Within PBE, B2C2Cd3Sn3 in P-6m2 is found to have a ρ of 6.684 g/cm3, a nearest-neighbor distance averaged over all atoms of 2.340 Å, a lattice constant a of 3.871 Å and a mean first-shell distance ⟨R⟩ for the Sn site of 2.339 Å. Within PBEsol, AgN4Sc2Si in P-6m2 (on the lattice of Sc2AgGeN4) (remark: doubtful) is found to have a density of states within about 0.2 eV of the Fermi energy of 0.171 states/eV per atom. Within rev-vdW-DF2, Se3Sr2Te3Zr2 in Amm2 is found to have a ρ of 5.322 g/cm3, a nearest-neighbor distance averaged over all atoms of 2.878 Å, a lattice constant a of 6.438 Å, a lattice parameter b of 7.125 Å, a lattice parameter c of 13.29 Å and a ⟨d_NN⟩ (Sr site, 2-fold coordination) of 3.371 Å. Cu4ScY3 in Im-3m (+3% biaxial strain in the (001) plane) was studied in PBE (remark: doubtful: the k-mesh, or the interpolation on it, may be too coarse), where its density of states within about 0.2 eV of the Fermi energy equals 0.685 states/eV per atom. Within PBEsol, Hg3Zn3S5Se in P3m1 is found to have an E_form of -0.45 eV atom⁻¹. Within rigid-ion Morse (force field), O4SiSn in P2 (+1.2% biaxial strain in the (100) plane) is found to have a strain energy E_s of 0.763 meV atom⁻¹ and a direction-averaged in-plane stress σ_ip (positive for tension) of 0.709 GPa. Within PBE+D3(BJ), Ag2CdGeSe4 in Aem2 is found to have a computed E_g of 0.00 eV. BaMoO8P2 in C2/m was studied in PBEsol, where its V/N equals 14.2 Å^3/atom. When BaMoO8P2 (C2/m) is measured, the volume is 14.06 Å³/atom (diffraction).